Computed values

Task: estimate the DFT (r2SCAN) result for high-temperature cubic Ni3Sn.
Answer: formation enthalpy -0.10 eV per atom
Experimentally, Ni3Sn (MgCd3 type, P63/mmc) has a formation enthalpy of -24.6 kcal/mol (298 K).

Task: estimate the rVV10 result for C2Ge2PbSi3 (P3m1, no. 156).
Answer: formation enthalpy 0.23 eV per atom

Task: estimate the MACE-MPA-0 (machine-learned potential) result for H6InKZn (P-6m2, no. 187).
Answer: formation enthalpy 0.09 eV per atom

Task: estimate the DFT-PBE result for C4Ge2Si5Sn (P3m1, no. 156).
Answer: formation enthalpy 0.34 eV per atom

Task: estimate the DFT-PBEsol result for CuO6Zn5 (P3m1, no. 156).
Answer: formation enthalpy -1.36 eV per atom

Task: estimate the DFT-PBE result for FeKTe2 (C2/c, no. 15) (remark: doubtful: it includes the strain energy of another functional's geometry).
Answer: formation enthalpy -0.46 eV per atom

Task: estimate the DFT-PBEsol result for HfO6Pb2Zr (P4mm, no. 99).
Answer: formation enthalpy -2.61 eV per atom

Task: estimate the LAK result for N2TaTi (P-6, no. 174) (remark: doubtful: it includes the strain energy of another functional's geometry).
Answer: formation enthalpy -1.41 eV per atom

Q: What does PBE+U give for AlMnO4V (Imma, no. 74)?
A: The formation enthalpy is -2.73 eV per atom.

Q: What does revTPSS give for W2C (Pbcn)?
A: The formation enthalpy is -0.09 eV per atom.
Experimentally, W2C (phase not stated) has a formation enthalpy of -6.3 kcal/mol (298 K, combustion calorimetry).

Task: estimate the DFT (r2SCAN) result for Pb3STe5Zn3 (P3m1, no. 156).
Answer: formation enthalpy -0.42 eV per atom

Task: estimate the MACE-MPA-0 (machine-learned potential) result for AlInN6Sc4 (Pm, no. 6).
Answer: formation enthalpy -1.41 eV per atom

Q: What does DFT-PBEsol give for Ca3SeSi (P3m1, no. 156)?
A: The formation enthalpy is -0.83 eV per atom.

Task: estimate the PET-OMAD-S (machine-learned potential) result for In3NSb2 (Immm, no. 71) (remark: doubtful: it includes the strain energy of another functional's geometry).
Answer: formation enthalpy 0.18 eV per atom

Q: What does DFT-PBEsol give for CuTiW2 (R3m, no. 160)?
A: The formation enthalpy is 0.33 eV per atom.

Q: What does DFT-PBE give for Mg2Se3TeZn2 (R3m, no. 160)?
A: The formation enthalpy is -0.82 eV per atom.

Task: estimate the DFT (LDA) result for AlMoCo6 (P4/mmm).
Answer: formation enthalpy -0.22 eV per atom

Task: estimate the DFT-PBE result for Cr3Ga4Ni9 (Pm-3m, no. 221).
Answer: formation enthalpy -0.17 eV per atom

Task: estimate the DFT-PBEsol result for CoNi4Pt3Si8 (Pm, no. 6).
Answer: formation enthalpy -0.65 eV per atom

Task: estimate the DFT-PBE result for KO6Ti2Y (P4/mmm, no. 123).
Answer: formation enthalpy -3.17 eV per atom

Task: estimate the DFT-PBEsol result for Ni3PdSi4 (Pm, no. 6).
Answer: formation enthalpy -0.56 eV per atom

Q: What does DFT-PBEsol give for AgPt3 (Cmmm, no. 65)?
A: The formation enthalpy is -0.01 eV per atom.

Q: What does DFT-PBE give for lead nickel tungstate (Pb2NiWO6) (I4/m, no. 87)?
A: The formation enthalpy is -1.46 eV per atom.

Q: What does DFT-PBEsol give for AlAsGa2P2 (P3m1, no. 156)?
A: The formation enthalpy is -0.42 eV per atom.

Q: What does DFT-PBEsol give for potassium tetrafluoroargentate(II) (K2AgF4) (Cmmm, no. 65) (remark: doubtful: it relaxed to a cell whose proportions differ from the given one's by over 8%)?
A: The formation enthalpy is -2.10 eV per atom.

Task: estimate the DFT-PBEsol result for TiCu (P-6m2).
Answer: formation enthalpy 0.10 eV per atom
In the lab, TiCu (P4/nmm) shows a formation enthalpy of -19.2 kJ/mol (powder, high-temperature calorimetry).

Q: What does DFT-PBE give for InLi2LuO4 (I-4m2, no. 119)?
A: The formation enthalpy is -2.38 eV per atom.

Q: What does DFT-PBE give for O4TiV (Cmmm, no. 65)?
A: The formation enthalpy is -2.67 eV per atom.

Q: What does TPSS give for Pt3RhAl4 (R3)?
A: The formation enthalpy is -0.99 eV per atom.

Q: What does DFT-PBE give for HfO6Ti2 (C2, no. 5)?
A: The formation enthalpy is -3.12 eV per atom.

Q: What does MACE-MPA-0 (machine-learned potential) give for Li2Se2V (P-4m2, no. 115)?
A: The formation enthalpy is -0.81 eV per atom.

Task: estimate the DFT (r2SCAN) result for Heusler Cu2InSc (remark: doubtful: it includes the strain energy of another functional's geometry).
Answer: formation enthalpy -0.36 eV per atom